We ran HSE06 on BaFe2Se4 [I4/m, #87] and found that its volume per atom is 27.2 Å^3/atom.
We ran r2SCAN+rVV10 on RbAlF4 [P4/mmm, #123] and found that its shear modulus is 38 GPa and its modulus of elasticity in tension is 97 GPa.
We ran r2SCAN+U on RbNiF4 [P-62m, #189] and found that its volume per atom is 14.8 Å^3/atom.
We ran HSE06 on K3Ra2BaSb3 [Imm2, #44] and found that its theoretical bandgap is 1.45 eV.
When AgTaS3 [Cmcm, #63] is calculated with HSE06, the HSE06 band gap is 0.39 eV.
We ran r2SCAN+U fit to orders on CoF3 [Imma] and found that its spin-wave bandwidth (total-energy mapping method) is 78 meV, its θ_CW (fit to energies of magnetic configurations) is -653 K, its spin-wave velocity v_sw from exchange constants fitted to different magnetic orders is 28.4 km s⁻¹ and its mean-field T_N from exchange constants fitted to magnetic orderings is 606 K.
When ordered In0.75Ga0.25P [Pmn2_1, #31] is calculated with HSE06, the theoretical bandgap is 1.66 eV. Measurements on In0.75Ga0.25P (P63mc) find a band gap of 1.6 eV (nanostructure, 10 K, photoluminescence assigned to band-to-band emission).
When PbMn2O4 [Ama2, #40] is calculated with r2SCAN+U+rVV10, the magnetic moment is 0.00 μ_B/atom.